When Sr3LaFeO6 (R-3c) is calculated with PBE+U, the formation energy is -2.94 eV/atom. We ran GFN1-xTB (tight binding) on Al5P4Sb (I-4) and found that its elastic constant C44 is 44.44 GPa, its Poisson's ratio (Hill average) is 0.287, its Vickers hardness (empirical estimate) is 5.122 GPa, its longitudinal speed of sound in a polycrystal is 6.269 km/s, its transverse speed of sound in a polycrystal is 3.425 km/s and its elastic Debye temperature is 406.8 K. We ran PW91 on MgIn (P4/mmm) (+1% biaxial strain in the (110) plane) and found that its density of states within about 0.2 eV of the Fermi level is 0.423 states/eV per atom and its mean Fermi velocity is 12.48 10⁵ m/s. When WMoN2 (Imm2) (uniaxial [100] strain of +1%, laterally clamped) is calculated with DFT-r2SCAN (remark: doubtful: the average over energy may be far from the value at the Fermi level itself, and can even change the other way), the density of states within about 0.2 eV of the Fermi level is 0.413 states/eV per atom. When SrHfO3 (Imma) ((001)-plane biaxial strain: +3%) is calculated with PET-MAD-S 1.6 (machine-learned potential), the energy relative to the unstrained cell is 21.86 meV/atom and the mean in-plane stress, positive in tension is 8.252 GPa. When PdTaNbS6 (Cm) (under uniaxial strain of +2.25% in the [010] direction) is calculated with PBE+D3(BJ), the longest distance from Ta to its first shell of neighbours is 2.582 Å and the mean transverse strain is -0.449 %. We ran PET-OMat-S (machine-learned potential) on Ti3Si3N8 (P-6) (remark: without LO-TO splitting) and found that its highest zone-center phonon is 931 cm-1. We ran PET-MAD-S 1.6 (machine-learned potential) on YSc2InN4 (I-4m2) and found that its shear modulus (Hill average) is 124.4 GPa, its Young's modulus (Hill average) is 304.5 GPa, its elastic constant C11 is 330.4 GPa, its elastic constant C12 is 102.0 GPa, its elastic constant C13 is 114.2 GPa and its elastic constant C33 is 329.8 GPa. When Hg3Fe4O6F6 (I-42m) is calculated with PBE+U, the formation energy is -1.28 eV/atom. When SnGe3HfSiN8 (Pm) (under uniaxial strain of +1.5% in the [100] direction) is calculated with DFT (LDA) (remark: doubtful: the differences between the cells may be largely numerical noise or rounding), the electron effective mass is 0.27 m_e. We ran r2SCAN+rVV10 on SnSO4 (Pnma) and found that its volume is 13.8 Å³/atom. Experiment gives it a volume of 13.87 Å³/atom (diffraction). When SiC (Imm2) is calculated with DFT-PBE, the density is 3.097 g/cm³, the mean distance to the nearest neighbour is 1.815 Å, the lattice constant a is 2.909 Å, the lattice constant b is 3.115 Å, the lattice constant c is 14.23 Å and the mean distance from the C site to its 4 nearest neighbours is 1.825 Å. As measured, SiC (α (hexagonal), P63mc) has a density of 3.21 g/cm³. We ran DFT-r2SCAN on Li2MnAlF7 (Imma) and found that its largest spin moment on one atom is 4.620 μB. We ran DFT-r2SCAN on Ta2O5 (Pbam) (remark: doubtful: it includes the strain energy of another functional's geometry) and found that its energy relative to the Pmm2 structure is 73.88 meV/atom. When Co3Fe (Pm-3m) is calculated with SevenNet-0 (machine-learned potential), the volume is 11.2 Å³/atom. When epsilon-TiH2 (I4/mmm) (+1% biaxial strain in the (110) plane) is calculated with WC, the density of states within about 0.2 eV of the Fermi level is 0.411 states/eV per atom and the mean Fermi velocity is 2.264 10⁵ m/s. When Al3NPAs (P3m1) is calculated with DFT-PBE (remark: doubtful), the elastic constant C44 is 39.35 GPa, the Poisson's ratio (Hill average) is 0.329, the Vickers hardness (empirical estimate) is 5.199 GPa, the longitudinal speed of sound in a polycrystal is 6.612 km/s, the transverse speed of sound in a polycrystal is 3.337 km/s and the elastic Debye temperature is 425.2 K. We ran DFT-r2SCAN on HfZr3Se8 (Cmmm) and found that its volume is 23.6 Å³/atom. When InTe (R3m) is calculated with HSE06@PBE, the theoretical smallest direct gap is 0.656 eV. In the lab, InTe (tetragonal TlSe-type, I4/mcm) shows a band gap of 0.4 eV (77 K, scanning tunnelling spectroscopy). When a nanosheet of InSbSeTe2 (at the lattice parameters of BiSbSeTe2) is calculated with DFT-PBE, the mean distance to the nearest neighbour is 2.824 Å, the height between the outermost atoms is 7.524 Å and the mean distance from the In site to its 6 nearest neighbours is 3.105 Å. When Cd4Zn2S5Te (P3m1) (at 1 GPa) is calculated with PET-OMAD-S (machine-learned potential), the volume is 23.9 Å³/atom. We ran MACE-MPA-0 (machine-learned potential) on MgCd2Zn2Te5 (C2/m) and found that its formation energy is -0.35 eV/atom. We ran DFT-HSE06 on HfZrS4 (P-4m2) and found that its theoretical smallest direct gap is 1.681 eV. When SrZrO3 (Pm-3m) (at the lattice parameters of SrTiO3) is calculated with DFT-HSE06, the theoretical smallest direct gap is 5.286 eV.